Within HSE, Mg2HgZn3S6 [P3m1, trigonal] is found to have a calculated band gap of 2.10 eV.

ordered LiInSe1.5Te0.5 [C2, monoclinic] was studied in LDA (remark: doubtful: it includes the strain energy of another functional's geometry), where its formation energy equals -0.76 eV/atom.

AgTlTe [P4/nmm, tetragonal] was studied in LDA (remark: doubtful: it includes the strain energy of another functional's geometry), where its energy relative to the Pnma structure equals 20.82 meV/atom.

Within r2SCAN+SOC, YAu4In [Cmmm, orthorhombic] is found to have a volume of 19.6 Å³/atom.

ordered Al1.5In0.5S3 [Cm, monoclinic] was studied in CAM-B3LYP, where its calculated smallest direct gap equals 6.212 eV.

Within r2SCAN+D4, K3ClBr2 [P-3m1] (at 2 GPa) (remark: without LO-TO splitting) is found to have a highest zone-center phonon of 192 cm-1.

1T-ZrTe2 [P-3m1] (+4.5% uniaxial strain along [1-100]) was studied in rVV10, where its density of states within about 0.2 eV of the Fermi level equals 0.299 states/eV per atom, its mean Fermi velocity equals 3.743 10⁵ m/s, its energy relative to the unstrained cell equals 11.28 meV/atom and its uniaxial stress, positive in tension equals 2.603 GPa.

AgCdAsS4 [I-4, tetragonal] was studied in r²SCAN, where its static dielectric constant equals 9.7.

In experiments on unstrained AlN (P63mc), the volume is 10.43 Å³/atom (diffraction). Within SCAN+rVV10, wurtzite AlN [P63mc] (+0.5% uniaxial strain along [0001]) is found to have a volume of 10.3 Å³/atom.

Within Stillinger-Weber (force field), ordered Hg0.4Zn0.6S0.4Se0.6 [R3m, rhombohedral] is found to have an elastic constant C44 of 24.37 GPa, a Poisson's ratio (Hill average) of 0.327, a longitudinal speed of sound in a polycrystal of 4.053 km/s, a transverse speed of sound in a polycrystal of 2.055 km/s and an elastic Debye temperature of 238.9 K.

BaCaLa2Au [P4/mmm] was studied in r²SCAN, where its volume equals 42.3 Å³/atom.

Within r²SCAN, ordered Cs0.6Li0.4I [Imm2, orthorhombic] is found to have a formation energy of -1.75 eV/atom.